Calculated properties

| Formula | Symmetry | Case | experiment | Functional | Volume [Å3/atom] |
|---|---|---|---|---|---|
| MgRh2Si | Fm-3m | - | - | AM05 | 13 |
| YHfGe | P4/nmm | - | - | PET-OMAD-S (machine-learned potential) | 22 |
| Ca3YLu2Rh6 | Cmmm | - | - | r²SCAN | 19 |
| AgCdIrH6 | F-43m | - | - | BLYP+D3(BJ)+SOC | 9 |
| AgZnIn2 | Amm2 | - | - | r2SCAN+SOC | 21 |
| PbHg2MgS4 | I-4 | - | - | PBEsol | 27 |
| ordered In0.25Ga0.75P | Pm | at 1.5 gigapascals | - | WC | 21 |
| In4P2AsSb | I-4 | - | - | r²SCAN | 29 |
| HfS2 | R-3m | - | - | r2SCAN+D3(BJ) | 23 |
| NaDyS2 | R-3m | - | - | HSE06 | 23 |
| SrCuSeF | P4/nmm | ε_[110] = -2%, uniaxial | unstrained SrCuSeF (P4/nmm): volume = 18.25 Å³/atom (diffraction) | HSE06 | 18 |
| ordered AlP0.5Sb0.5 | Pmc2_1 | - | - | TM | 24 |
| ScGaAlN3 | Imm2 | - | - | PET-OMAD-S (machine-learned potential) | 10 |
| InAlPAs | Pmm2 | - | - | LDA | 23 |
| NaInS2 | R3m | - | NaInS2 (R-3m): volume = 20.76 Å³/atom (diffraction) | PET-MAD-S 1.6 (machine-learned potential) | 21 |
| LiO8 | Cm | at 1.5 GPa | - | BEEF-vdW | 11 |
| cubic BN | - | - | volume = 5.91 Å³/atom (diffraction) | r2SCAN+rVV10 | 6 |
| Sc3In3TiSe8 | R-3m | - | - | r²SCAN | 26 |
| Rb2TeS2 | Cmc2_1 | biaxial ε∥ = +2%, (001) plane | - | PBEsol | 32 |
| chalcopyrite AgGaS2 | - | biaxial ε∥ = -1.5%, (001) plane | unstrained AgGaS2 (I-42d): volume = 21.15 Å³/atom (diffraction) | optB88-vdW | 22 |
| LiFeF4 | Cmmm | - | - | r²SCAN | 11 |
| NaCaAsO4 | I-4 | - | NaCaAsO4 (Pnma): volume = 14.32 Å³/atom (173 K, diffraction) | r²SCAN | 17 |
| InGaV2O8 | C2/m | - | - | r²SCAN | 12 |
| SrInAs | P3m1 | - | - | r²SCAN | 30 |
| SrYNO | P4/mmm | - | - | HSE06 | 16 |
| BaLaAgS3 | Cmcm | ε_[001] = +3%, uniaxial | - | r2SCAN+SOC | 27 |
| MnGaGe | P4/nmm | -1.6% uniaxial strain along [100] | - | AM05 | 14 |
| AgCu2PS4 | Pmn2_1 | - | - | r²SCAN | 18 |
| HfTiZnIn | P4mm | biaxial ε∥ = +2.4%, (001) plane | - | r²SCAN | 19 |
| Zr3S2Se4 | R3 | at 0.5 gigapascals | - | LDA | 23 |
| Nb2H | C222 | - | - | HSE06 | 13 |
| Bi2Se2IBr | Pm | - | - | LDA | 32 |